DFT results

* TiTaCN [R3m]: r2SCAN lattice constant a 3.084 angstrom, unit-cell parameter c 15.21 angstrom
* KPd2O3 [R-3m]: r2SCAN lattice constant a 6.127 angstrom, unit-cell parameter c 18.38 angstrom [experiment: a = 6.073, c = 18.777 Å (293 K, diffraction)]
* Lu2ScAlO6 [R3]: PBEsol lattice constant a 5.363 angstrom, unit-cell parameter c 14.05 angstrom, density 7.372 g/cm³, mean nearest-neighbor separation 2.007 angstrom, average distance from Lu to its 6 nearest neighbors 2.218 angstrom
* GaP: r2SCAN lattice constant a 5.449 angstrom, density 4.135 g/cm³, mean nearest-neighbor separation 2.359 angstrom, smallest interatomic separation 2.359 angstrom [experiment: a = 5.451 Å (cubic, 300 K), density = 4.13 g/cm³ (zincblende, 300 K)]
* tetragonal KHF2, Na substituting for K (NaK), site fraction 1/8: r2SCAN lattice constant a 5.551 angstrom, unit-cell parameter c 6.605 angstrom, average distance from the impurity site to the 8 nearest atoms 2.536 angstrom, relative change in volume per atom -3.458 %
* MgLa6In [Cm]: PBE lattice constant a 13.16 angstrom, lattice parameter b 3.751 angstrom, unit-cell parameter c 12.38 angstrom
* Fe2Co3Ni3 [P4mm]: PBEsol lattice constant a 3.487 angstrom, unit-cell parameter c 6.958 angstrom
* O'3-NaNiO2: PBEsol lattice constant a 5.341 angstrom, lattice parameter b 2.839 angstrom, unit-cell parameter c 5.516 angstrom, density 4.823 g/cm³, mean nearest-neighbor separation 2.004 angstrom, β (conventional cell) 110.6 degrees [experiment: a = 5.321, b = 2.844, c = 5.582 Å (powder diffraction, on the paper's own axes), density = 4.72 g/cm³ (monoclinic low-temperature form)]
* Zr3Ta3Mo2Si4 [Amm2], Mn substituting for Mo (MnMo) (next to 1 Mo, 4 Si, 6 Ta and 4 Zr), site fraction 1/4: PBEsol lattice constant a 5.103 angstrom, lattice parameter b 8.663 angstrom, unit-cell parameter c 8.846 angstrom, average distance from the impurity site to the 15 nearest atoms 3.013 angstrom, relative change in volume per atom -0.343 %
* TiMoC [I-4m2]: r2SCAN lattice constant a 4.266 angstrom, unit-cell parameter c 8.535 angstrom, density 6.662 g/cm³, mean nearest-neighbor separation 2.040 angstrom, smallest interatomic separation 1.993 angstrom
* MgHgSeTe [R3m], I substituting for Te (ITe) (next to 3 Hg and 1 Mg), site fraction 1/8: r2SCAN lattice constant a 4.477 angstrom, unit-cell parameter c 44.01 angstrom, average distance from the impurity site to the 4 nearest atoms 3.101 angstrom, relative change in volume per atom 1.647 %
* HfTiC2 [R-3m], P substituting for C, 1 in 14: r2SCAN lattice constant a 3.218 angstrom, unit-cell parameter c 15.66 angstrom, average distance from the impurity site to the 6 nearest atoms 2.409 angstrom, relative change in volume per atom 3.257 %
* villiaumite (NaF), Li substituting for Na (LiNa), site fraction 1/16: PBEsol lattice constant a 4.596 angstrom, average distance from the impurity site to the 6 nearest atoms 2.192 angstrom, relative change in volume per atom -2.003 %
* RuPdSi4 [R-3m], As substituting for Si (AsSi) (10-fold site), As doping level: 3.57%: PBEsol lattice constant a 4.017 angstrom, unit-cell parameter c 19.77 angstrom, average distance from the impurity site to the 10 nearest atoms 2.716 angstrom, relative change in volume per atom 0.636 %
* CaZnO2 [P3m1]: PBEsol lattice constant a 3.493 angstrom, unit-cell parameter c 16.33 angstrom
* Ge3C [P-4m2], Ga substituting for Ge (site 2 of 4), 16.7% Ga: PBEsol lattice constant a 3.530 angstrom, unit-cell parameter c 10.85 angstrom